Compound, Symmetry, Case, Method, Result, measured
cubic KMnF3, -, -, DFT-HSE06, formation energy -2.94 eV per atom, -
CsBi3Se5, No. 62, -, optB86b-vdW, formation energy -0.60 eV per atom, -
Pb2O3, No. 14, on the r2SCAN structure, evGW0, theoretical band gap 2.30 eV, -
GaP, -, -, rev-vdW-DF2, formation energy -0.41 eV per atom, "formation enthalpy = -102 kJ/mol, or -0.529 eV/atom (cubic)"
green phase BaDy2CuO5, -, -, DFT-PBE, electronic permittivity 6.46, -
orthorhombic LuFeO3, -, -, DFT-PBE, lattice constant a 5.613 Å; lattice constant b 7.633 Å; lattice constant c 5.222 Å, "a = 5.547, b = 7.565, c = 5.213 Å (diffraction, on the paper's own axes)"
YTe3, Cmcm, -, BEEF-vdW, formation energy -0.90 eV per atom, -
cubic SrF2, No. 225, on the r2SCAN structure, DFT-HSE06, theoretical least direct gap 9.12 eV, -